Calculated properties

1. As2 Mo1 Ni9 in P4/mmm, (110) in-plane biaxial strain of +3.6%: LDA DOS within ~0.4 eV of EF 1.077 states/eV per atom
2. Co1 Ni1 in R-3m: PBEsol+DMFT largest long-lived d-shell local moment in the paramagnetic state 0.868 Bohr magnetons, largest unscreened (instantaneous) d-shell local moment 1.635 Bohr magnetons, mass enhancement factor 2.249
3. Au3 Cu1 Re1 in C2/c, using the MnAu3Cu cell parameters: PBEsol average nearest-neighbour interatomic distance 2.697 Å, average distance from the Re site to its 12 nearest neighbors 2.777 Å
4. Fe3AlSn2 in P6/mmm: WC (remark: doubtful) magneto-crystalline anisotropy energy per atom (positive values indicate an easy axis) 0.109 meV per atom, magnetocrystalline anisotropy constant K (K > 0 for an easy axis) 1.061 MJ/m³
5. In5P2As3 in I-4m2, +1.6% biaxial strain in the (110) plane, other dimensions held: revPBE0 (remark: doubtful: the k-mesh, or the interpolation on it, may be too coarse) calculated Eg (direct) 1.051 eV [experiment: In5P2As3 (alloy, F-43m): band gap = 0.79 eV (film, 77 K, photoluminescence)]
6. Al3 Au1 Ti4 in P4/mmm: RPA@r2SCAN heat of formation -0.40 eV per atom
7. Co6 Ni1 Pt1 in C2/m, [100] axis strained uniaxially by +2.4%: PBEsol d_max from Ni to its first coordination shell 2.550 Å, average transverse strain -0.773 %
8. Cd4 Hg3 S6 Se1 in R3m: HSE06 V/N 26.2 Å³/atom
9. Pd7 V3 in C2/m, AFM, alternating (010) planes: TASK magnetic moment 0.00 μB per atom
10. La1 S1 Se2 Yb1 in Cmc2_1, +2.25% strain along the [010] axis, no transverse cell relaxation: HSE06 average nearest-neighbour interatomic distance 2.798 Å, shortest center-to-vertex distance in the Se coordination polyhedron 2.753 Å, d_max from Se to its first coordination shell 2.966 Å
11. Cu7 Ni5 in P3m1: MACE-MPA-0 (machine-learned potential) elastic constant C44 49.37 GPa, Poisson's ratio (Voigt–Reuss–Hill average) 0.325, longitudinal sound velocity vl (polycrystalline) 5.157 km/s, transverse elastic wave velocity in the polycrystal 2.624 km/s, θD from elastic constants 387.7 K
12. Ni1 Pt4 Ru1 Si4 in Amm2, [100] axis strained uniaxially by -0.5%: HSE06 DOS within ~0.2 eV of EF 0.329 states/eV per atom
13. C4 Cr2 Nb1 Ta1 in P2/m: HSE06 magnetic moment 0.66 μB per atom
14. C2H4N2Se2 in P2_1/c: HSE06+D3 calculated band gap 2.63 eV
15. In1 Ir2 Mo1 in P4/mmm: HSE06 heat of formation -0.28 eV per atom
16. Hg1 Mg2 Ti1 in P4/mmm: MACE-MPA-0 (machine-learned potential) heat of formation -0.05 eV per atom